Computed values

TaV2W3 (Amm2) | r²SCAN | EPC constant λ: 0.472 | mean free path of electrons at 300 K: 7.484 nm
CdCu4S4Se (R3m) | PBEsol | electronic DOS in a window of about ±0.2 eV centered on the Fermi energy: 0.755 states/eV per atom
rhombohedral sulfur (R-3), 1 GPa | SevenNet-l3i5+D3(BJ) (machine-learned potential) (remark: doubtful: it relaxed to a cell whose proportions differ from the given one's by over 8%) | mean atomic volume: 20.4 A^3/atom; vs measured: S (R-3) at ambient pressure: volume = 24.10 Å³/atom (diffraction)
RuIr (P4/nmm) | HSE06 | theoretical band gap E_g: 0.00 eV